First-principles data

[DFT-HSE06] orthorhombic Ni3Ta4 [Cmmm, no. 65]: density of states within about 0.4 eV of the Fermi level = 0.661 states/eV per atom
[r²SCAN+D4] tetragonal In3Sr4Zn [P4/mmm, no. 123], (110) surface, film thickness 13.9 Å (remark: doubtful: it includes the strain energy of another functional's geometry): surface energy = 0.60 J/m²
[DFT-PBEsol] post-perovskite magnesium metagermanate [Cmcm, no. 63], Ni substitutional on Mg, substituted fraction x = 1/6: net spin moment of the cell = 2 μB, largest spin moment on one atom = 1.507 μB
[rSCAN] MoWSe6 [Amm2]: calculated band gap = 0.00 eV
[DFT-HSE06] orthorhombic ordered In1.5Ga0.5NAs [Amm2, no. 38], neutral As vacancy, 32-site supercell: density of states within about 0.4 eV of the Fermi level = 0.126 states/eV per atom
[MACE-MPA-0 (machine-learned potential)] trigonal Te6Zr5 [P-3m1, no. 164]: energy of formation = -0.93 eV per atom
[DFT-r2SCAN] tetragonal tricobalt tetraselenide (Co3Se4) [I41/amd, no. 141], Sb substitutional on Se, substituted fraction x = 1/16: lattice constant a = 6.945 Å, lattice constant c = 9.847 Å, mean distance from the doped site to its 4 nearest neighbours = 2.499 Å, change in volume per atom = 1.223 %
[DFT-HSE06] tetragonal Ir8Rh [I4/mmm, no. 139], (100) surface, film thickness 8.1 Å: work function = 4.69 eV
[v2-sregTM] orthorhombic In3N7Sc4 [Immm, no. 71], neutral Sc vacancy (site 2 of 2), 28-site supercell (remark: doubtful: the moment doesn't fit the electron count, so bands are partly filled on this k-mesh): net spin moment of the cell = 2.674 μB, largest spin moment on one atom = 0.319 μB
[DFT-PBEsol] tetragonal ordered In0.125Ga0.625Al0.25N [P-4m2, no. 115], Si substitutional on N (next to 1 Al and 3 Ga), substituted fraction x = 1/16: substitution energy = 5.30 eV
[DFT-HSE06] CsCl-type RuV, Ir substitutional on vanadium, substituted fraction x = 1/16: density of states within about 0.4 eV of the Fermi level = 0.647 states/eV per atom
[revPBE0] cubic CuRhSnTi [F-43m, no. 216]: calculated widest gap near the Fermi level = 0.901 eV, calculated gap between filled and empty levels = 0.901 eV
[DFT-PBEsol] monoclinic CuNaPRb [P21/m, no. 11] (remark: doubtful): mean electronic relative permittivity = 7.920, long-wavelength refractive index (mean over directions) = 2.814
[r²SCAN+SOC] tetragonal AuCu8 [I4/mmm, no. 139], (101) surface, film thickness 9.9 Å: density of states within about 0.2 eV of the Fermi level = 0.319 states/eV per atom
[DFT-HSE06] orthorhombic Cu5P2 [Ibam, no. 72], (010) surface, film thickness 11.1 Å: work function = 4.60 eV
[B3PW91] Sr3CaF8 [I4/mmm], Bi substituting for Ca, 1 in 4: net spin moment of the cell = 1 μB, largest spin moment on one atom = 0.459 μB
[r²SCAN+D3(BJ)] Janus SSeSn [P3m1, no. 156], free-standing 2D crystal, 5 layers thick: mean distance to the nearest neighbour = 2.627 Å, height between the outermost atoms = 27.45 Å, mean spacing of the layers = 6.101 Å
[vdW-DF3-opt1] tetragonal ordered Hf0.75Ti0.25Ir3 [P4/mmm, no. 123]: density of states within about 0.4 eV of the Fermi level = 0.750 states/eV per atom
[DFT-HSE06] tetragonal ordered Sr1.5Ca0.5CuSb [P-4m2, no. 115]: hole mass (harmonic mean over directions) = 0.088 m_e, energy of mixing from Sr2CuSb and Ca2CuSb in the Fm-3m structure = 7.625 meV/atom
[DFT-PBEsol] cubic CeHg [Pm-3m, no. 221]: net moment = 0.64 μB per atom
[EV93] ScTiCu4GaAl [P4/mmm]: density of states within about 0.4 eV of the Fermi level = 0.320 states/eV per atom
[r²SCAN+rVV10] orthorhombic ordered TiNiGe0.5Si0.5 [Pmc21, no. 26], (110) surface, film thickness 9.7 Å: density of states within about 0.2 eV of the Fermi level = 0.785 states/eV per atom
[mBEEF] L21 AlNi2Sc, (110) surface, film thickness 8.5 Å: work function = 3.98 eV
[WC] cubic FeGeMn2 [F-43m, no. 216], (110) surface, film thickness 4.0 Å (remark: doubtful: it includes the strain energy of another functional's geometry): surface energy = 2.48 J/m²
[DFT-r2SCAN] trigonal Cd2HgSeTe2 [P3m1, no. 156], neutral Te vacancy (site 3 of 4), relative to the pure elements, supercell of 36 atoms: defect formation energy = 1.32 eV
[DFT-r2SCAN] cubic strontium iron niobate (Sr2FeNbO6) [Fm-3m, no. 225], Cd substitutional on Fe, substituted fraction x = 1/4 (remark: doubtful): substitution energy = 3.59 eV
[DFT-HSE06] ε1-tricopper germanide, (001) surface, film thickness 4.5 Å: calculated band gap = 0.00 eV
[DFT-HSE06] orthorhombic Ag2In [Cmcm, no. 63], (001) surface, film thickness 7.2 Å: work function = 4.29 eV
[DFT-r2SCAN] tetragonal Al2As7Ga2In3 [I-4m2, no. 119], neutral As vacancy (next to 2 Al and 2 In), relative to the pure elements, supercell of 28 atoms: defect formation energy = 3.36 eV
[DFT-HSE06] monoclinic CCrHfN [Cm, no. 8], neutral N vacancy, 32-site supercell (remark: doubtful: the moment doesn't fit the electron count, so bands are partly filled on this k-mesh): net spin moment of the cell = 5.5 μB, largest spin moment on one atom = 2.753 μB
[RS-DDH] hexagonal ordered MoS1.5Se0.5 [P-6m2, no. 187], neutral S vacancy (site 3 of 3), 36-site supercell: calculated widest gap near the Fermi level = 0.516 eV, calculated gap between filled and empty levels = 0.516 eV [measured: MoS1.5Se0.5 (alloy, P63/mmc): optical gap 1.79 eV (1 layer, photoluminescence)]
[DFT-HSE06] GaAlSb2 [P-4m2], neutral Sb vacancy (next to 4 Ga), 48-atom cell, from the pure elements (remark: doubtful: it includes the strain energy of another functional's geometry): defect formation energy = 3.52 eV